Task: estimate the DFT-r2SCAN result for W₂₂N₂₃ (Cmmm, orthorhombic).
Answer: mass density 14.02 g/cc, ΔE vs. competing phases 38 meV/atom, atomization energy per atom 6.80 eV per atom and N(E_F) 0.26 per eV per atom

Q: What does DFT-r2SCAN give for CaAg₃Zn₂V₂O₁₂ (100) (Pn-3, cubic)?
A: The γ_surf is 0.79 J/m^2.

Task: estimate the DFT-r2SCAN result for MgPt₂Zn (I4/mmm, tetragonal).
Answer: total magnetic moment per atom 0.00 Bohr magnetons per atom

Task: estimate the the study of a defect (r²SCAN, against HSE06's band edges) result for an oxygen vacancy in LaTa₃O₉ (Pnma, orthorhombic).
Answer: formation energy of V_O at midgap in the O-poor limit -2.25 eV

Q: What does r²SCAN+rVV10 give for the (331) surface of Ti2VW (Fm-3m)?
A: The γ_surf is 2.66 J/m^2.

Q: What does DFT-r2SCAN give for Li₄YbZn (P-6m2, hexagonal)?
A: The atomic volume is 20.1 A^3/atom.

Q: What does r²SCAN+rVV10 give for Ta2PtS6 (Cc)?
A: The mass density is 6.79 g/cc, the ΔE vs. competing phases is 21 meV/atom, the atomization energy per atom is 5.56 eV per atom and the N(E_F) is 0.09 per eV per atom.

Task: estimate the derived from HSE06, and from the study of self-trapping (r²SCAN, with the carrier's self-interaction removed), with any spin-orbit correction result for Li₂₄V₈O₃₁(O₂) (Cm, monoclinic).
Answer: calculated band gap (including any spin-orbit correction) minus the self-trapped hole level depth 2.23 eV

Task: estimate the DFT-r2SCAN result for La3Ga14Pb2 (I4/mmm) (remark: with spin-orbit coupling).
Answer: ΔE vs. competing phases 31 meV/atom

Q: What does DFT-HSE06 give for CdBeTe₂ (Cc, monoclinic)?
A: The calculated electronic band gap is 2.71 eV.

Task: estimate the a learned potential, on a structure that the potential relaxed and DFT didn't result for BaGe (barium monogermanide) (P3₁21, trigonal).
Answer: MLIP-relaxed volume (no DFT relaxation) 32.81 A^3/atom, MLIP formation energy (MLIP-relaxed structure, no DFT relaxation) -0.541 eV per atom and ΔE_MLIP vs. competing phases (MLIP-relaxed, not DFT-relaxed) 140 meV/atom
In the lab, BaGe (Cmcm) shows a volume of 32.45 Å³/atom (diffraction).

Task: estimate the DFT-r2SCAN result for Na3Li4SrAg2Mg2Te8 (C2/m).
Answer: shear modulus of elasticity 12 GPa and modulus of elasticity in tension 31 GPa